{"formula": "MnAl2Te4", "sg": "#227", "xc": "r2SCAN+rVV10", "magnetic moment per atom [μB per atom]": 0.00}
{"formula": "Ga2Te2S", "sg": "Cc", "xc": "r2SCAN+rVV10", "Ga–S nearest-neighbor distance [Å]": 2.34, "Ga–Te nearest-neighbor distance [Å]": 2.54}
{"formula": "Cs4Mn3F10", "sg": "#139", "xc": "r2SCAN+U", "avg. Bader charge (Cs) [e]": 0.91, "avg. Bader charge (Mn) [e]": 1.64, "avg. Bader charge (F) [e]": -0.86}
{"formula": "SrPt2Sb2", "sg": "C2/m", "xc": "r²SCAN", "Pt–Sb nearest-neighbor distance [Å]": 2.66, "Sr–Sb nearest-neighbor distance [Å]": 3.37}
{"formula": "La3Ni7Al2", "sg": "R-3m", "xc": "r²SCAN", "avg. Bader charge (La) [e]": 1.22, "avg. Bader charge (Ni) [e]": -0.93, "avg. Bader charge (Al) [e]": 1.42}
{"formula": "CsV(C2O4)2·6H2O", "sg": "C2/m", "xc": "r2SCAN+U+rVV10", "average volume of cesium atoms by Bader partitioning [Å^3]": 36.3, "average volume of vanadium atoms by Bader partitioning [Å^3]": 8.1, "average volume of hydrogen atoms by Bader partitioning [Å^3]": 1.6, "average volume of carbon atoms by Bader partitioning [Å^3]": 4.7, "average volume of oxygen atoms by Bader partitioning [Å^3]": 17.3}
{"formula": "EuAcMg2", "sg": "#123", "xc": "r²SCAN", "V_zz(Mg) [×10²¹ V/m²]": -0.15, "EFG asymmetry parameter η at the Mg site": 0.10, "magnitude of the Mg quadrupole coupling constant [MHz]": 0.703, "highest ν_NQR(Mg) [MHz]": 0.210}
{"formula": "Sr2Pt8Ge", "sg": "Amm2", "xc": "r²SCAN", "interband imaginary permittivity ε″ at 0.5 eV": 89, "interband imaginary permittivity ε″ at 0.75 eV": 52, "interband imaginary permittivity ε″ at 1 eV": 38, "interband imaginary permittivity ε″ at 1.25 eV": 36, "interband imaginary permittivity ε″ at 1.5 eV": 29, "interband imaginary permittivity ε″ at 2 eV": 23}
{"formula": "PtZn2Ga", "sg": "#194", "xc": "r²SCAN", "DOS at E_F [per eV per atom]": 0.21}
{"formula": "Sm3Au3Sb4", "sg": "#220", "xc": "r2SCAN+rVV10", "avg. Bader charge (Sm) [e]": 1.66, "avg. Bader charge (Au) [e]": -1.11, "avg. Bader charge (Sb) [e]": -0.42}
{"formula": "Rh6ZnIn5", "sg": "#65", "xc": "r²SCAN", "Fermi-level DOS projected onto Rh 4d orbitals (per eV per Rh atom)": 0.28, "Fermi-level DOS projected onto Zn 3d orbitals (per eV per Zn atom)": 0.006, "Fermi-level DOS projected onto In 5s orbitals (per eV per In atom)": 0.010, "Fermi-level DOS projected onto In 5p orbitals (per eV per In atom)": 0.13}
{"formula": "CrIr5P", "sg": "#123", "xc": "r²SCAN", "DOS(E_F) (with SOC) [per eV per atom]": 0.53, "E_coh (SOC) [eV atom⁻¹]": 5.79}
{"formula": "NaLaP2O7", "sg": "#62", "xc": "r²SCAN", "m*_DOS (electrons) [m_e]": 21, "effective conduction band density of states (300 K) [cm^-3]": 2.3e+21, "energy separation between the two lowest conduction bands [eV]": 0.00, "effective mass (holes) [m_e]": 3.5, "m_dh* [m_e]": 8.7, "valence band effective density of states N_v at 300 K [cm^-3]": 6.4e+20}
{"formula": "Ti3WGa2", "sg": "#123", "xc": "r²SCAN", "DOS at E_F [per eV per atom]": 0.44}
{"formula": "B4 magnesium sulphide", "xc": "r²SCAN", "atomic volume [Å^3/atom]": 22.7, "measured": "MgS (Fm-3m): volume = 17.61 Å³/atom (diffraction)"}
{"formula": "Ti2Fe2CoRhAl2", "sg": "#115", "case": "Mössbauer hyperfine parameters of 57Fe", "xc": "r²SCAN", "mean isomer shift δ (vs. α-Fe) [mm/s]": 0.12}
{"formula": "Cs3Cd2Br5Cl2", "sg": "#139", "xc": "r2SCAN+rVV10", "avg. Bader charge (Cs) [e]": 0.87, "avg. Bader charge (Cd) [e]": 1.12, "avg. Bader charge (Br) [e]": -0.66, "avg. Bader charge (Cl) [e]": -0.76}
{"formula": "La2MgAg3In4", "sg": "P-4m2", "xc": "r²SCAN", "real relative permittivity (n² − k²) at 633 nm": -4.4, "optical dielectric constant (imaginary part, 633 nm)": 14}
{"formula": "Zn2SnSb2", "sg": "I4cm", "xc": "r2SCAN+rVV10", "average volume of zinc atoms by Bader partitioning [Å^3]": 16.6, "average volume of tin atoms by Bader partitioning [Å^3]": 28.4, "average volume of antimony atoms by Bader partitioning [Å^3]": 31.8}
{"formula": "K2LiScCl6", "sg": "#14", "xc": "r2SCAN+rVV10 shifted to the HSE06 gap", "direct absorption onset at α = 1 μm⁻¹ [eV]": 5.64, "theoretical excess of the optical onset over the energy gap [eV]": 0.09, "direct absorption onset at α = 10 μm⁻¹ [eV]": 5.77, "optical absorption coefficient for vertical transitions at a wavelength of 589 nm [per μm]": 0.00, "theoretical maximum power conversion efficiency of a 0.5 μm thick solar cell from direct absorption [%]": 0.0}
{"formula": "BaCr2O4", "sg": "#59", "xc": "r2SCAN+U", "hole eff. mass (a direction) [m_e]": 2.4, "hole effective mass along c [m_e]": 20}
{"formula": "Y6Mg5Sb", "sg": "#65", "xc": "r²SCAN", "DOS(E_F) (with SOC) [per eV per atom]": 0.78}
{"formula": "HfZr2TaN", "sg": "P4/mmm", "xc": "r²SCAN", "number of 2p electrons per nitrogen atom in filled states": 4.1, "occupied N 2p band centre relative to E_F [eV]": -4.78}
{"formula": "BiPdS", "sg": "#198", "xc": "r²SCAN", "volume-normalised absorption cross-section of a small spherical particle in water over 400–700 nm [μm²/μm³]": 14, "volume-normalised absorption cross-section of a small spherical particle in water over 700–1350 nm [μm²/μm³]": 5.4}